First-principles data

indium monosulfide in C2/m, No. 12, +1% biaxial strain in the (001) plane by WC => electron effective mass 0.25 m_e [expt.: unstrained InS (orthorhombic, Pnnm): electron mass = 0.4 m_e]
PbGe3 in P3m1, No. 156 by DFT (r2SCAN) => formation energy 0.2 eV/atom
ordered Mg0.2Zn0.8O in R3m, No. 160 by DFT-PBEsol => formation energy -1.7 eV/atom
ordered Ge0.5Sn0.5O, sheet by HSE06@PBE => electron affinity 2.3 eV
ScInGa2O6 in R3, No. 146 by SevenNet-l3i5+D3(BJ) (machine-learned potential) => bulk modulus 167 GPa
B3 magnesium telluride by PBE+D3(BJ) => volume 34 Å³/atom [expt.: MgTe (P63mc): volume = 33.00 Å³/atom (diffraction)]
Ni3Au3Sn2 in R3m, No. 160, at 20 GPa by DFT-PBEsol => density of states within about 0.2 eV of the Fermi level 0.434 states/eV per atom
ordered Mg0.5Zn0.5Se in P3m1, No. 156 by GW (G0W0@PBE) => calculated band gap 2.9 eV
AlB2-type tantalum diboride in P6/mmm, No. 191, on the lattice of MoB2 by DFT (r2SCAN) => mean distance to the nearest neighbour 1.966 Å, mean distance from the Ta site to its 12 nearest neighbours 2.410 Å
TaPt3Se8 in P2/m, No. 10, +3.6% biaxial strain in the (100) plane by PBE+D3(BJ) (remark: doubtful: the average over energy may be far from the value at the Fermi level itself, and can even change the other way) => density of states within about 0.4 eV of the Fermi level 0.398 states/eV per atom
TaVN2 in Pmm2, No. 25 by DFT (r2SCAN) (remark: doubtful: it includes the strain energy of another functional's geometry) => formation energy -1.3 eV/atom
LiBr2F in P4/mmm, No. 123 by WC => formation energy -1.3 eV/atom
ordered Hf0.5Zr0.5O2 in P-4m2, No. 115, +1.6% uniaxial strain along [110] by DFT-PBE => static dielectric constant 164 [expt.: Hf0.5Zr0.5O2 (alloy, mixed orthorhombic/tetragonal): static permittivity = 36 (298 K, 10 nm ALD film, oxygen-rich (10 s ozone dose), 1 kHz, zero bias, small-signal capacitance)]
Pb2Bi in P6/mmm, No. 191 by DFT-PBEsol => elastic constant C11 66.90 GPa, elastic constant C12 62.19 GPa, elastic constant C13 29.36 GPa, elastic constant C33 81.76 GPa, elastic constant C44 -11.45 GPa
boron nitride in Fmm2, No. 42, +2.4% uniaxial strain along [100], other dimensions held by DFT (LDA) => calculated band gap 3.4 eV [expt.: unstrained BN (hexagonal, P63/mmc): band gap = 6.4 eV (approximate)]
mercury sulfide in P3121, No. 152, at 4 GPa by LAK => volume 22 Å³/atom [expt.: HgS (P3221) at ambient pressure: volume = 23.55 Å³/atom (diffraction)]
Al2PSb in R3m, at 4 GPa by DFT (r2SCAN) => change in volume -5.121 %
Ba2HfZrP4 in P4mm, No. 99 by MACE-MPA-0 (machine-learned potential) => volume 29 Å³/atom
CaMnSnO4 in Imma, No. 74, +3% uniaxial strain along [100], other dimensions held by DFT (LDA) => magnetic moment 0.7 μB/atom
CuIn2GeO6 in P-6m2 by DFT-PBE (remark: doubtful) => density of states within about 0.2 eV of the Fermi level 0.121 states/eV per atom, spin polarisation near the Fermi level 29.94 %
HfMoO5 in C2/m, No. 12, -1.6% uniaxial strain along [100] by PET-OMat-S (machine-learned potential) => lowest optical phonon at the zone centre (negative if imaginary) 33.73 cm⁻¹
CaPd2As2 in I4/mmm, No. 139, +3% biaxial strain in the (001) plane by DFT (r2SCAN) => volume 19 Å³/atom
HgMnTe2 in P-4m2, No. 115, +1.5% biaxial strain in the (001) plane, other dimensions held by DFT-PBE => magnetic moment 0.0 μB/atom
Nb2CN in P4/mmm, No. 123, +0.75% shear strain between [110] and [001] by DFT-PBEsol => mean Fermi velocity 7.967 10⁵ m/s, energy relative to the unstrained cell 0.271 meV/atom, shear stress 1.074 GPa